Calculated properties

Formula & Space group & System & Functional & Result & observed \\
\hline
chalcopyrite AgInTe2 & - & at 1 GPa & HISS & lowest zone-center optical phonon frequency (negative if imaginary) 32.13 cm⁻¹ & - \\
Hf2N & Pnnm, #58 & - & GGA-PBEsol & lowest zone-center optical phonon frequency (negative if imaginary) 64.30 cm⁻¹ & - \\
SrZn3 & R-3m, #166 & - & GGA-PBEsol & lowest zone-center optical phonon frequency (negative if imaginary) 57.36 cm⁻¹; phonon contribution to the basal-plane electrical resistivity at room temperature 12.80 μΩ cm; ρph(300 K) along c 48.08 μΩ cm; electron-phonon coupling constant λ 0.540; electron mean free path at room temperature 7.459 nm & - \\
MgYSn2 & P4/mmm & - & HSE & lowest zone-center optical phonon frequency (negative if imaginary) 84.97 cm⁻¹ & - \\
rhombohedral WS2 & - & -2.4% uniaxial deformation along [1-100], cell otherwise fixed & r²SCAN+D3(BJ) & lowest zone-center optical phonon frequency (negative if imaginary) 301.7 cm⁻¹ & - \\
Ca2Cu2SbAs & P-6m2, #187 & - & HSE & lowest zone-center optical phonon frequency (negative if imaginary) 64.47 cm⁻¹ & - \\
CaZnGe & F-43m, #216 & - & HSE12 & lowest zone-center optical phonon frequency (negative if imaginary) 172.3 cm⁻¹ & - \\
phenacite-type Ge3N4 & - & - & GGA-PBEsol & lowest zone-center optical phonon frequency (negative if imaginary) 105.0 cm⁻¹; orientationally averaged electronic relative permittivity εr,∞ 5.184; static refractive index n(0) averaged over directions 2.277; birefringence n∥ − n⊥ relative to the optic axis 0.026 & Ge3N4 (Fd-3m): refractive index 2.4 (Brillouin scattering combined with laser ultrasonics) \\
Sn2GeSi & P-4m2 & - & GFN1-xTB (tight binding) & lowest zone-center optical phonon frequency (negative if imaginary) 19.29 cm⁻¹ & - \\
PtAg3 & Pm-3m & -1% biaxial strain in the (111) plane & EAM (force field) & lowest zone-center optical phonon frequency (negative if imaginary) 103.5 cm⁻¹ & - \\
Zn4O3S & I-42m & - & r²SCAN & lowest zone-center optical phonon frequency (negative if imaginary) 112.9 cm⁻¹; orientationally averaged electronic relative permittivity εr,∞ 4.902; static refractive index n(0) averaged over directions 2.214 & - \\
ZrAuGe2 & P4/nmm, #129 & - & rev-vdW-DF2 & lowest zone-center optical phonon frequency (negative if imaginary) 42.17 cm⁻¹ & - \\
In2Ga3P4Sb & R3m, #160 & biaxially strained by +0.8% in the (0001) plane & GGA-PBEsol & lowest zone-center optical phonon frequency (negative if imaginary) 37.35 cm⁻¹ & - \\
W2N & P63/mmc, #194 & biaxially strained by +1.5% in the (10-10) plane & r²SCAN & lowest zone-center optical phonon frequency (negative if imaginary) 50.42 cm⁻¹ & - \\
Hg3ZnSe4 & R3m & +2% biaxial strain in the (11-20) plane, other dimensions held & r²SCAN & lowest zone-center optical phonon frequency (negative if imaginary) 20.51 cm⁻¹ & - \\
Sr2LuAsO6 & C2/m & - & SevenNet-0 (machine-learned potential) & lowest zone-center optical phonon frequency (negative if imaginary) 20.88 cm⁻¹ & - \\